InAlO3 (space group #160), point defect V_Al^{0}, 35-atom cell by r²SCAN => net spin moment of the cell 3 μB, largest spin moment on one atom 0.583 μB
(110)-oriented Fe2CoMn surface (space group #123), 7.8 Å film by r²SCAN => density of states within about 0.2 eV of the Fermi level 0.821 states/eV per atom, spin polarisation near the Fermi level -37.03 %, largest spin moment on one atom 3.532 μB
(0001)-oriented alpha-quartz SiO2 surface, 9.1 Å film by PBEsol => calculated band gap 3.6 eV [lab value: bulk SiO2 (quartz, P3121): band gap = 9.0 eV (approximate)]
Na5H7Se4O18 (space group P-1), S substituting for Se (site 1 of 2), 1 in 4 by PBE => lattice constant a 6.062 Å, lattice constant b 7.357 Å, lattice constant c 9.980 Å, mean distance from the doped site to its 4 nearest neighbours 1.501 Å, change in volume per atom -2.100 %
(010)-oriented CoPdSi2 surface (space group #11), 4.9 Å film by PET-OMat-S (machine-learned potential) => surface energy 1.6 J/m²
orthorhombic TaNi3 by PBE => lattice constant a 4.250 Å, lattice constant b 5.115 Å, lattice constant c 4.553 Å, density 11.98 g/cm³, mean distance to the nearest neighbour 2.536 Å, shortest distance between two atoms 2.528 Å [lab value: a = 4.25, b = 5.114, c = 4.542 Å (diffraction, on the paper's own axes)]
(110)-oriented Mg3ZnO4 surface (space group #123), 4.2 Å film by HSEsol => calculated smallest direct gap 4.348 eV
(11-20)-oriented InGa2Al2As5 surface (space group #160), 8.2 Å film by PBE => ionization potential 5.1 eV
LaNiSi (space group #109), point defect Zn_Ni, under -1.5% of biaxial strain in the (001) plane (on the ordered crystal's own axes), 1 in 10 by PBEsol => density of states within about 0.4 eV of the Fermi level 0.791 states/eV per atom
CaNiH3 (space group #221), point defect Sr_Ca, 1 in 8 by PBEsol => lattice constant a 3.501 Å, mean distance from the doped site to its 12 nearest neighbours 2.518 Å, change in volume per atom 1.697 %
(110)-oriented chalcopyrite ZnGeP2 surface (space group #122), 5.8 Å film by HSE06 => calculated band gap 0.9 eV [lab value: bulk ZnGeP2 (I-42d): band gap = 2.0 eV (single crystal, absorption edge and electroreflectance)]
w-BN (space group P63mc), (10-10) surface, 11.1 Å film by HSE06@PBE => calculated smallest direct gap 6.238 eV [lab value: BN (hexagonal (h-BN), P63/mmc): smallest direct gap = 6.4 eV (film, 300 K, photocurrent spectroscopy)]
ferroelectric LiNbO3 by vdW-DF2 (remark: doubtful: it includes the strain energy of another functional's geometry) => energy of formation -2.9 eV per atom [lab value: formation enthalpy = -1342 kJ/mol (rhombohedral, powder, 298 K, oxide melt solution calorimetry with thermochemical cycle)]
Li2PdIn (space group F-43m), neutral Li-on-Pd antisite, 32-atom cell by PBE => density of states within about 0.4 eV of the Fermi level 0.373 states/eV per atom
Pd4Al3Ge (space group #146), point defect Ga_Ge, 1 in 4 by MACE-MPA-0 (machine-learned potential) => substitution energy -0.6 eV
Ru2GeSi (space group #4) by PET-OMAD-S (machine-learned potential) => volume 13 Å³ per atom
NiPS3 (space group C2/m), neutral S vacancy (site 2 of 2), 30-atom cell, from the pure elements by r2SCAN+rVV10 (remark: doubtful: it includes the strain energy of another functional's geometry) => defect formation energy 1.6 eV
YGaO3 (space group #161) by PBEsol => static permittivity 18
AlIn2Ga3As6 (space group #157) by LDA => energy of formation -0.3 eV per atom
In3P2As (space group #25) by r²SCAN => calculated widest gap near the Fermi level 0.663 eV, calculated gap between filled and empty levels 0.663 eV
(110)-oriented zincblende CuCl surface, 7.5 Å film by PBEsol => surface energy 0.0 J/m²
(100)-oriented GeTiO4 surface (space group #65), 6.4 Å film by PBEsol => surface energy 0.5 J/m²
TaNbS2Se2 (space group #156), point defect As_S (next to 3 Nb), 5.56% As by PBE+D3(BJ) => lattice constant a 3.383 Å, lattice constant c 12.29 Å, mean distance from the doped site to its 3 nearest neighbours 2.572 Å, change in volume per atom 0.922 %
(11-20)-oriented Li4AuCuSb2 surface (space group #160), 6.8 Å film by LDA (remark: doubtful: it includes the strain energy of another functional's geometry) => surface energy 0.8 J/m²
TaNbAs2 (space group Cm) by r2SCANh => calculated band gap 0.0 eV
BaZrO3 (space group #65), point defect V_Zr^{0}, under +0.8% of biaxial strain in the (110) plane, 30-atom cell by PBE => net spin moment of the cell 4 μB, largest spin moment on one atom 0.419 μB
diamond (C), (110) surface plane, 6.3 Å film, hydrogen-capped by r²SCAN => electron affinity 0.7 eV
(110)-oriented 3C-SiC surface (space group #216), 15.4 Å film, hydrogen-capped by HSE06+D3(BJ) => calculated band gap 2.6 eV [lab value: bulk SiC (zincblende, F-43m): band gap = 2.42 eV (300 K, indirect)]
ZrSiC2 (space group #160), point defect V_Si^{0}, 28-atom cell by PBEsol (remark: doubtful: the moment doesn't fit the electron count, so bands are partly filled on this k-mesh) => net spin moment of the cell 2.164 μB, largest spin moment on one atom 0.125 μB
In2SeS (space group P-3m1) by MACE-MPA-0+D3(BJ) (machine-learned potential) => bulk modulus 33 GPa
(11-20)-oriented GaAlO3 surface (space group #161), 7.3 Å film by HSE06@PBE => calculated band gap 4.0 eV [lab value: GaAlO3 (alloy, R-3c): band gap = 6.45 eV (film, XPS energy-loss onset)]
InAl7N4P4 (space group #8) by LDA (remark: doubtful: it includes the strain energy of another functional's geometry) => energy of formation -0.8 eV per atom